{"compound": "InGa2Al3P6", "space_group": "P31m", "method": "DFT-PBE", "remark": "without LO-TO splitting", "highest Γ-point phonon frequency [1/cm]": 415}
{"compound": "4H-Ge", "system": "(10-10)-plane biaxial strain: +0.75%", "method": "DFT-PBEsol", "remark": "without LO-TO splitting", "highest Γ-point phonon frequency [1/cm]": 285, "experiment": "unstrained Ge (diamond, Fd-3m): highest zone-centre phonon = 300.7 cm⁻¹ (single crystal, 298 K, Raman scattering)"}
{"compound": "Al5P2As3", "space_group": "R3m", "method": "PET-OMat-S (machine-learned potential)", "remark": "without LO-TO splitting", "highest Γ-point phonon frequency [1/cm]": 439}
{"compound": "WMo3", "space_group": "Cmmm", "system": "-3% uniaxial strain along [010]", "method": "EAM (force field)", "remark": "without LO-TO splitting", "highest Γ-point phonon frequency [1/cm]": 274}
{"compound": "AgAuSe", "space_group": "P63/mmc", "method": "DFT-r2SCAN", "remark": "doubtful: it relaxed to a cell whose proportions differ from the given one's by over 8%; without LO-TO splitting", "highest Γ-point phonon frequency [1/cm]": 91}
{"compound": "yttrium scandium nitride (YScN₂)", "space_group": "P4/mmm, #123", "system": "-4.5% strain along [100], no Poisson relaxation", "method": "DFT-PBEsol", "remark": "without LO-TO splitting", "highest Γ-point phonon frequency [1/cm]": 531}
{"compound": "As₂S₃", "space_group": "R-3m, #166", "method": "PBE+D3(BJ)", "remark": "without LO-TO splitting", "highest Γ-point phonon frequency [1/cm]": 342}
{"compound": "Cu2AlSe2", "space_group": "I4/mmm", "system": "on the lattice of Cu2TlSe2", "method": "PET-OMat-S (machine-learned potential)", "remark": "without LO-TO splitting", "highest Γ-point phonon frequency [1/cm]": 173}
{"compound": "GeSn₅N₈", "space_group": "Pm, #6", "method": "MACE-MPA-0 (machine-learned potential)", "remark": "without LO-TO splitting", "highest Γ-point phonon frequency [1/cm]": 736}
{"compound": "zirconium niobium nitride (ZrNbN₂)", "space_group": "P-6m2, #187", "system": "(0001)-plane biaxial strain: +3%", "method": "SevenNet-l3i5 (machine-learned potential)", "remark": "without LO-TO splitting", "highest Γ-point phonon frequency [1/cm]": 649}
{"compound": "indium aluminum oxide (InAlO₃)", "space_group": "P6₃/mmc, #194", "system": "3 GPa", "method": "DFT-PBEsol", "remark": "without LO-TO splitting", "highest Γ-point phonon frequency [1/cm]": 778}
{"compound": "ZrGeO₄", "space_group": "I-4m2, #119", "system": "8 GPa", "method": "DFT-PBEsol", "remark": "without LO-TO splitting", "highest Γ-point phonon frequency [1/cm]": 765, "experiment": "ZrGeO4 (I41/a) at ambient pressure: highest zone-centre phonon = 802 cm⁻¹ (powder, Raman spectroscopy)"}
{"compound": "Mo-Pt compound Mo₃Pt", "space_group": "Pm-3m, #221", "method": "DFT-PBE", "remark": "without LO-TO splitting", "highest Γ-point phonon frequency [1/cm]": 221}
{"compound": "Tl₃AsSe₃", "space_group": "R3m, #160", "method": "DFT-r2SCAN", "remark": "without LO-TO splitting", "highest Γ-point phonon frequency [1/cm]": 243}
{"compound": "magnesium zinc oxide (Mg₃ZnO₄)", "space_group": "Imm2, #44", "system": "ε_[100] = +2%, uniaxial", "method": "DFT-PBE", "remark": "without LO-TO splitting", "highest Γ-point phonon frequency [1/cm]": 535}
{"compound": "In₂AlAs₂Sb", "space_group": "I-4m2, #119", "method": "DFT-PBE", "remark": "without LO-TO splitting", "highest Γ-point phonon frequency [1/cm]": 316}
{"compound": "hafnium niobium nitride (HfNb₂N₃)", "space_group": "Immm, #71", "method": "SevenNet-0 (machine-learned potential)", "remark": "without LO-TO splitting", "highest Γ-point phonon frequency [1/cm]": 445}
{"compound": "GeC", "space_group": "P3m1", "system": "-4.5% biaxial strain in the (0001) plane, other dimensions held", "method": "DFT-PBEsol", "remark": "without LO-TO splitting", "highest Γ-point phonon frequency [1/cm]": 839}
{"compound": "wurtzite AlN", "space_group": "P6₃mc, #186", "system": "10 GPa", "method": "DFT-PBE", "remark": "without LO-TO splitting", "highest Γ-point phonon frequency [1/cm]": 746, "experiment": "AlN (F-43m): highest zone-centre phonon = 646 cm⁻¹ (film, infrared spectroscopic ellipsometry)"}
{"compound": "TiSiC₂", "space_group": "P6₃mc, #186", "system": "-3% (0001) biaxial strain, out-of-plane dimension fixed", "method": "PET-MAD-S 1.6 (machine-learned potential)", "remark": "without LO-TO splitting", "highest Γ-point phonon frequency [1/cm]": 876}
{"compound": "wurtzite InP", "method": "DFT (LDA)", "remark": "without LO-TO splitting", "highest Γ-point phonon frequency [1/cm]": 336, "experiment": "InP (F-43m): highest zone-centre phonon = 304 cm⁻¹ (at room temperature, by Raman scattering, on a single crystal)"}
{"compound": "Zn₂STe", "space_group": "P-4m2, #115", "system": "(110)-plane biaxial strain: -1.5%", "method": "PET-OMAD-S (machine-learned potential)", "remark": "without LO-TO splitting", "highest Γ-point phonon frequency [1/cm]": 270}
{"compound": "C", "system": "sheet, +3.2% biaxial strain in its plane", "method": "SCAN", "remark": "without LO-TO splitting", "highest Γ-point phonon frequency [1/cm]": 1405}
{"compound": "ZrSiTe", "space_group": "P4/nmm, #129", "system": "-3% strain along [110], no Poisson relaxation", "method": "r²SCAN+rVV10", "remark": "doubtful: it relaxed to a cell whose proportions differ from the given one's by over 8%; without LO-TO splitting", "highest Γ-point phonon frequency [1/cm]": 345}